Calculated properties

compound; symmetry; case; theory; remark; result; observed
BaIrAgIn2; I4mm; -0.5% uniaxial strain along [110]; r2SCAN; -; mean transverse strain 0.176 %; -
VO; I4/mmm; -; PBE+U; -; net magnetic moment 0.00 μB per atom; -
CoCu2; C2/m; on the lattice of PtCu2; PBEsol; -; "density of states within about 0.2 eV of the Fermi level 0.999 states/eV per atom; spin polarisation near the Fermi level -66.26 %; largest spin moment on one atom 1.777 μB"; -
chalcopyrite zinc silicon arsenide; -; -2% equibiaxial strain in (001); PBE0@PBE; -; computed band gap 2.38 eV; unstrained ZnSiAs2 (I-42d): band gap 1.7 eV
Cu2ReBr6 (copper rhenium bromide); -; atomically thin sheet; HSE06; -; ionization potential 6.74 eV; -
C16 CuAl2; -; +1% equibiaxial strain in (001); PBEsol; -; "energy relative to the unstrained cell 1.805 meV/atom; mean in-plane stress, positive in tension 1.975 GPa"; -
InGaSe2; -; sheet; PBE; doubtful; ionization potential 5.87 eV; -
Ti6CN5; P2/m, no. 10; under +1.12% shear between [010] and [100]; LDA; -; density of states within about 0.4 eV of the Fermi level 0.375 states/eV per atom; -
lithium indium telluride; P4/mmm, no. 123; -; PBEsol; doubtful; density of states within about 0.4 eV of the Fermi level 0.463 states/eV per atom; -
HfTiS2Se2; -; sheet, +0.5% uniaxial strain along a shortest lattice vector; r2SCAN; -; ionization potential 5.89 eV; -
Ca2WVO6; P21/c; -; PBE+U; -; largest spin moment on one atom 2.560 μB; -
MgCdTe2 (magnesium cadmium telluride); R3m, no. 160; under biaxial strain of -3% in the (0001) plane, other dimensions fixed; PBE; -; hole mass (harmonic mean over directions) 0.272 m_e; -
AlIn2P2As; Imm2, no. 44; uniaxial strain ε = -1% along [010]; PBEsol; -; lowest optical phonon at the zone centre (negative if imaginary) 66.48 cm⁻¹; -
Ti2TaMoSi4 (titanium tantalum molybdenum silicide); Pmm2, no. 25; -; PBEsol; doubtful: it includes the strain energy of another functional's geometry; formation energy -0.45 eV per atom; -
Cd5S3SeTe; Imm2, no. 44; P = 4 GPa; vdW-DF; -; computed band gap 0.65 eV; -
TiS2; P-3m1; +3% biaxial strain in the (0001) plane; GFN1-xTB (tight binding); "doubtful: it relaxed to a cell whose proportions differ from the given one's by over 8%; without LO-TO splitting"; highest zone-center phonon frequency 301 cm⁻¹; -
Ag-Co-Al compound Ag2CoAl; P4/mmm, no. 123; P = 4 GPa; EAM (force field); -; lowest optical phonon at the zone centre (negative if imaginary) 118.9 cm⁻¹; -
MgY2Se4 (magnesium yttrium selenide); P-6m2, no. 187; -; PET-OMat-S (machine-learned potential); -; lowest optical phonon at the zone centre (negative if imaginary) 30.03 cm⁻¹; -
CrPt2CoO4 (chromium platinum cobalt oxide); P-1, no. 2; +1.6% equibiaxial strain in (010); PBEsol; -; net magnetic moment 0.00 μB per atom; -
potassium cadmium fluoride; Pm-3m, no. 221; lattice parameters set to KZnF3 values; PBEsol; -; "mean distance to the nearest neighbour 2.194 Å; mean distance from the Cd site to its 6 nearest neighbours 2.026 Å"; -
BaSrZr2O6 (barium strontium zirconium oxide); Cmmm, no. 65; -; PBEsol; -; energy relative to the I-42m structure 9.69 meV/atom; -
TlPbBr3 (thallium lead bromide); Pm-3m, no. 221; -; r2SCAN; -; bulk modulus 23 GPa; -
NiAl6; R-3m; -; PBEsol; -; density of states within about 0.2 eV of the Fermi level 0.398 states/eV per atom; -
Al2PAs; R3m, no. 160; under biaxial strain of +4.5% in the (0001) plane, other dimensions fixed; GW (G0W0 from PBE); -; computed smallest direct gap 2.275 eV; -